First-principles data

Crystal	Space group	System	Theory	Cell volume per atom [Å³ per atom]	experiment
Pt7Cu	Fm-3m, #225	-	PET-OMat-S (machine-learned potential)	15.2	volume 14.77 Å³/atom (diffraction)
Cs4AgI3	Cmmm, #65	at 2 GPa	AM05	49.3	-
Sc4IrPd3	P4/mmm, #123	-	MACE-MPA-0 (machine-learned potential)	17.8	-
wolframite-type MgMoO4	P2/c, #13	-2.4% biaxial strain in the (001) plane	PET-OMat-S (machine-learned potential)	10.9	unstrained MgMoO4 (C2/m): volume 13.23 Å³/atom (293 K, diffraction)
Ag2Au2SnSb	P4mm, #99	-	PBEsol	19.9	-
Sr2Zn2BiSbF2	P4mm, #99	-	MS0	22.5	-
Zn3Be3Se5Te	P3m1, #156	-	PET-OMAD-S (machine-learned potential)	20.5	-
InBrCl2	P1, #1	-	SevenNet-l3i5+D3(BJ) (machine-learned potential)	28.5	-
D022 VPd3	-	+1% biaxial strain in the (001) plane	MACE-MPA-0 (machine-learned potential)	14.9	unstrained VPd3 (I4/mmm): volume 14.34 Å³/atom (diffraction)
PbSi4C5	R3m, #160	-	GFN1-xTB (tight binding)	12.3	-
Zn2SiO4	I-42m, #121	-	MACE-MPA-0 (machine-learned potential)	12.9	Zn2SiO4 (R-3): volume 12.52 Å³/atom (diffraction)
BaSr2Ca2Mg	I-4m2, #119	-	r2SCAN+SOC	47.1	-
RbCrSe2	R3m, #160	-	PBEsol	23.9	-
Cs4H4TeS3	Cm, #8	-	HSE06	30.5	-
Ba2SrMgO	P4/mmm	-	OFR2	32.3	-
Be2SeS	Imma	-	r2SCAN+D3(BJ)	17.2	-